Computed values

HSE06@PBE run on RbCsCl8 in #7, -1.5% isotropic strain within the (100) plane finished: calculated smallest direct gap = 3.846 eV
LDA run on BiNa3Se4 in #217 finished: cell volume per atom = 24.3 Å³/atom
r²SCAN+rVV10 run on FeO4 in #15, constrained to the RuO4 lattice finished: calculated smallest direct gap = 0.959 eV
PBE run on SrCeO3 in P3m1 finished: formation energy = -3.12 eV atom⁻¹; vs experimental value: SrCeO3 (Pnma): formation enthalpy -1687 kJ/mol, or -3.497 eV/atom (298.15 K, solution calorimetry in HCl + KI)
PBE run on hafnium orthosilicate in #216, -0.75% isotropic strain within the (001) plane finished: softest optical mode frequency at q = 0 (negative if unstable) = 30.46 cm^-1, average electronic part of the relative permittivity = 2.233, long-wavelength refractive index n_∞ averaged over polarisation directions = 1.494, linear birefringence (e-ray index minus o-ray index) = 0.010; vs experimental value: unstrained HfSiO4 (phase not stated): electronic permittivity 3.8
r2SCAN run on PdCs3F5 in #127 finished: calculated smallest direct gap = 2.711 eV
GFN1-xTB (tight binding) run on Ga4P3Sb in #38 finished: cell volume per atom = 23.9 Å³/atom
rev-vdW-DF2 run on carborundum in #187, +2% strain applied along the [1-100] axis (remark: without LO-TO splitting) finished: highest Γ-point phonon frequency = 973 cm^-1; vs experimental value: unstrained SiC (3-layer polytype, F-43m): highest zone-centre phonon 795 cm⁻¹ (Raman)
LDA (VWN) run on BiPd2SrP in #107 finished: electronic density of states near the Fermi level (within about 0.2 eV) = 0.448 states/eV per atom
LDA run on HfSSe in P63mc finished: calculated E_gap = 0.00 eV
PBE run on CaHfO2S in P4/mmm, at 3 GPa (remark: without LO-TO splitting) finished: highest Γ-point phonon frequency = 559 cm^-1
PW91 run on TiZrSi2 in #31 finished: electronic density of states near the Fermi level (within about 0.2 eV) = 0.302 states/eV per atom
PBE run on W6Nb in #12, +2% isotropic strain within the (001) plane finished: longest Nb bond length in the first coordination shell = 2.843 Å, relative change in the (001) interplanar spacing = -1.580 %
revPBE run on klockmannite copper monoselenide finished: electronic density of states near the Fermi level (within about 0.4 eV) = 0.335 states/eV per atom
HSE06 run on MoWS4, two-dimensional crystal (remark: doubtful: the k-points may have missed a band edge, or a crossing of bands) finished: EA = 5.83 eV
PBEsol run on K3Sb2Cl9 in P321 finished: softest optical mode frequency at q = 0 (negative if unstable) = -50.54 cm^-1, average electronic part of the relative permittivity = 3.418, long-wavelength refractive index n_∞ averaged over polarisation directions = 1.849, linear birefringence (e-ray index minus o-ray index) = 0.002
SevenNet-l3i5 (machine-learned potential) run on BiPb2AlO6 in #225 finished: formation energy = -1.39 eV atom⁻¹
PBEsol run on TiMnSrSe4 in #74 finished: longest Ti bond length in the first coordination shell = 2.643 Å
PBEsol run on MnPt in P4/mmm, +2% biaxial strain in the (001) plane (remark: doubtful: the run may have ended in a false, metastable or unconverged electronic or spin state) finished: unit-cell edge length a = 2.798 Å, unit-cell parameter c = 3.612 Å, theoretical density = 14.68 g/cm³, nearest-neighbor distance averaged over all atoms = 2.679 Å, shortest bond length from Mn to its first coordination sphere = 2.679 Å, longest Mn bond length in the first coordination shell = 2.798 Å; vs experimental value: unstrained MnPt (L1_0, P4/mmm): a = 2.83, c = 3.665 Å (primitive tetragonal cell)
r2SCAN run on CoRhFe2 in #65 finished: electronic density of states near the Fermi level (within about 0.2 eV) = 0.653 states/eV per atom, degree of spin polarisation around E_F = -60.76 %, largest on-site spin moment = 3.185 μB
PBE+D3(BJ) run on Zn6S2Se3Te in #8, uniaxial ε_[010] = -3.6%, ε_⊥ = 0 finished: calculated E_gap = 1.10 eV
rigid-ion Morse (force field) run on rutile germanium oxide in #136 (remark: without LO-TO splitting) finished: highest Γ-point phonon frequency = 975 cm^-1; vs experimental value: highest zone-centre phonon 870 cm⁻¹ (rutile, single crystal, B2g, Raman)
MACE-MPA-0 (machine-learned potential) run on AlNi6Hf in #123 finished: G_H = 90.69 GPa, E_Hill = 231.7 GPa, elastic stiffness c11 = 270.3 GPa, elastic stiffness c12 = 127.0 GPa, elastic stiffness c13 = 134.8 GPa, elastic stiffness c33 = 231.1 GPa
rev-vdW-DF2 run on CdPb2Cl6 in #156 (remark: doubtful) finished: unit-cell parameter c = 17.33 Å